Calculated properties

compound  space group  system  experimental value  theory  V/N [A^3/atom]
ZnHgSn2As4  I-4, no. 82  -  -  HSE06 hybrid DFT  26.8
CdPbO3  R-3, no. 148  -  -  optB88-vdW  14.5
In4S4TeSe  Imm2, no. 44  -  -  rMS-RPBEl  33.7
Zr2MoAu  P4/mmm, no. 123  -  -  r²SCAN+SOC  19.1
SrCaAuAg  Amm2, no. 38  -  -  r²SCAN+SOC  28.1
ReFeB2  Amm2  -  -  GGA-PBEsol  8.9
InTlBi2  I-42d  -  -  r2SCAN meta-GGA  39.9
Ba2BiSbO6  R-3, no. 148  (0001) biaxial strain, ε = -1%  unstrained Ba2BiSbO6 (R-3): volume 15.66 Å³/atom (diffraction)  PET-OMAD-S (machine-learned potential)  15.5
hexagonal hafnium diboride  -  -  volume 9.90 Å³/atom (diffraction)  WC  9.8
HBr phase III  Cmc21  at 1 GPa  HBr (Cmc21) at ambient pressure: volume 23.36 Å³/atom (diffraction)  r²SCAN+D4  20.0
Hg3ZnS3Se  Pm, no. 6  -  -  MACE-MPA-0 (machine-learned potential)  26.1
AuAlS2  R-3m, no. 166  -  -  r2SCAN meta-GGA  19.3
Nb3AlC  Pm-3m, no. 221  -  -  DFT-LDA  15.1
rhombohedral barium titanate  -  under 16 GPa pressure  BaTiO3 (R3m) at ambient pressure: volume 12.84 Å³/atom (diffraction)  DFT-LDA  11.4
FeNi4  I4/m, no. 87  -  -  GGA-PBEsol  10.5
Hf3TaN3  R3m, no. 160  -  -  r2SCAN meta-GGA  12.9
Zr5In  P-62m, no. 189  -  -  r2SCAN meta-GGA  23.0
Mg6IrPd2  P-3m1, no. 164  -  -  HSE06 hybrid DFT  17.3
Ti5Pd3  P4/mmm  -  -  r2SCAN meta-GGA  15.8
GaAl2B2Sb5  Imm2, no. 44  -  -  DFT-LDA  23.5
BeZnGe2As4  I-4, no. 82  uniaxial strain ε = +1% along [110]  -  GGA-PBEsol  21.0
BaMgO2  P3121, no. 152  -  -  PBEsol+D3  16.7
InGa3AlAs5  R3m, no. 160  -  -  r2SCAN meta-GGA  23.9
Ta3MoSnP3  Amm2  -  -  r2SCAN meta-GGA  16.8
LiLa2CuO2S2  P-4m2, no. 115  -  -  GGA-PBEsol  16.5
K2InCoO4  Cm  -  -  GGA-PBEsol  18.5
cubic perovskite rubidium magnesium chloride  -  (110) biaxial strain, ε = -1%  unstrained RbMgCl3 (P63/mmc): volume 25.54 Å³/atom (diffraction)  PBEsol+D3  24.0
AgAuCdGeTe4  I-4  -  -  HSE06 hybrid DFT  32.0
TiNb5C3  R3, no. 146  -  -  SevenNet-0 (machine-learned potential)  14.2
Mg8Se5S3  I4/mmm  -  -  DFT-LDA  19.0
La2Pd2O5  P42/m, no. 84  -  volume 14.05 Å³/atom (diffraction)  r2SCAN meta-GGA  14.1
AuPd2In  I4/mmm, no. 139  -  -  r2SCAN meta-GGA  16.7